Measurements on NbN (P63/mmc) find a volume of 10.55 Å³/atom (diffraction). At the PBE+rVV10L level, δ′-NbN (P63/mmc) shows a V/N of 10.9 Å^3/atom.